Volume: theory against experiment

ErCu3O2(SeO3)2Cl (Pmmn). Calculations give 13.71 Å³/atom with r2SCAN+U and 13.66 Å³/atom with r2SCAN. Measurements give 13.80 Å³/atom (293 K, diffraction).

HoAuGe (P63mc). Calculations give 20.95 Å³/atom with PBE and 20.5 Å³/atom with r2SCAN. In the lab it is 20.22 Å³/atom (diffraction).

MoNiP8 (P-31c). Calculations give 14.37 Å³/atom with PBEsol, 14.75 Å³/atom with r2SCAN and 14.86 Å³/atom with PBE. Measurements give 14.63 Å³/atom (diffraction).

(NH4)2Mn3(P2O7)2·2H2O (P21/c). Calculations give 9.68 Å³/atom with r2SCAN+U+rVV10. Measurements give 9.97 Å³/atom (293 K, diffraction).

C2N2SeS2 (Pnma). Calculations give 18.95 Å³/atom with r2SCAN+rVV10, 19.87 Å³/atom with MACE-MPA-0+D3(BJ) (machine-learned potential), 19.4 Å³/atom with r2SCAN+D3(BJ)-ATM, 19.05 Å³/atom with PET-OMat-S+D3(BJ) (machine-learned potential), 19.14 Å³/atom with rVV10, 19.4 Å³/atom with r2SCAN+D4, 19.2 Å³/atom with r2SCAN+D3(BJ) and 19.15 Å³/atom with HSE06+D3(BJ). Measurements give 20.39 Å³/atom (diffraction) and 20.37 Å³/atom (diffraction).

Ag2TeS3 (Cc). Calculations give 23.87 Å³/atom with PET-MAD-S 1.6 (machine-learned potential), 22.15 Å³/atom with PET-OMAD-S (machine-learned potential), 24.3 Å³/atom with HSE06, 23.66 Å³/atom with r2SCAN, 22.57 Å³/atom with r2SCAN+rVV10, 24.69 Å³/atom with PBE, 21.85 Å³/atom with PBEsol and 24.56 Å³/atom with SevenNet-0 (machine-learned potential). In the lab it is 22.90 Å³/atom (diffraction).

C5H10N2O (Cc). Calculations give 8.57 Å³/atom with r2SCAN+rVV10. In the lab it is 9.34 Å³/atom (200 K, diffraction).

Ca2IrO4 (P-62m). Calculations give 12 Å³/atom with r2SCAN. Experiment gives 11.70 Å³/atom (diffraction).